AlInGa4Sb6 [Cm, monoclinic] | MACE-MPA-0+D3(BJ) (machine-learned potential) | mean atomic volume: 29.7 Å3/atom
Al3GaSb4 [P-43m] | DFT-PBEsol | mean atomic volume: 29.2 Å3/atom
PdNiGe2 [Pmc21, orthorhombic] | SevenNet-l3i5 (machine-learned potential) | mean atomic volume: 15.1 Å3/atom
SbBiSeTe2 [R3m, rhombohedral] | PBE+D3(BJ) | mean atomic volume: 30.7 Å3/atom
AuAg [R-3m, rhombohedral] | EAM (force field) | mean atomic volume: 16.8 Å3/atom
Li4TeSeO8 [Amm2, orthorhombic] | DFT-r2SCAN | mean atomic volume: 11.4 Å3/atom
AlB3P4 [P-43m, cubic] | DFT-r2SCAN | mean atomic volume: 13.9 Å3/atom
Cd2InGa3S8 [C2] | DFT-r2SCAN | mean atomic volume: 23.8 Å3/atom
Ta2VC3 [P-3m1] | MACE-MPA-0 (machine-learned potential) | mean atomic volume: 10.5 Å3/atom
Fe (iron) [Fm-3m, cubic] | MACE-MPA-0 (machine-learned potential) | mean atomic volume: 10.3 Å3/atom [expt.: volume = 11.58 Å³/atom (diffraction)]
CdBr2 (cadmium bromide) [P-4m2, tetragonal] | SevenNet-l3i5+D3(BJ) (machine-learned potential) | mean atomic volume: 33.5 Å3/atom
InTaS2Se2 [P21/c, monoclinic] | SevenNet-0 (machine-learned potential) | mean atomic volume: 22.4 Å3/atom
PbSe (lead selenide) [Cmcm, orthorhombic] | DFT (LDA) | mean atomic volume: 27.3 Å3/atom [expt.: PbSe (Fm-3m): volume = 28.71 Å³/atom (diffraction)]
gamma-TiCu | EAM (force field) | mean atomic volume: 14.8 Å3/atom [expt.: volume = 14.22 Å³/atom (diffraction)]
YLuSi2O7 [C2, monoclinic] | DFT-PBEsol | mean atomic volume: 12.8 Å3/atom
Sn2Si3Ge5 [Cm] | PET-OMat-S (machine-learned potential) | mean atomic volume: 24.8 Å3/atom